At the r2SCAN+rVV10 level, ZnSi3As2 (space group P-3m1) shows a V/N of 21.1 Å³/atom.
According to r2SCAN+U, Ni₇O₈ (space group Fm3̄m) has a V/N of 9.5 Å³/atom.
According to r²SCAN, D03 Fe₃Co has a V/N of 11.4 Å³/atom.
At the r2SCAN+rVV10 level, AgAuSiSe₃ (space group Cc) shows a V/N of 24.3 Å³/atom.
At the r²SCAN level, YCo₄B (space group P6/mmm) shows a V/N of 12.3 Å³/atom. Experimentally, it has a volume of 12.54 Å³/atom (diffraction).
At the r²SCAN level, orthorhombic PtGe shows a V/N of 16.4 Å³/atom. When it is measured, the volume is 16.08 Å³/atom (diffraction).
According to HSE06, Mg₃In₂GaAs₃Se₃ (space group Pmn2₁) has a V/N of 26.5 Å³/atom.
According to PBEsol, La₃Bi₂Te₃ (space group P4/nmm) has a V/N of 32.0 Å³/atom.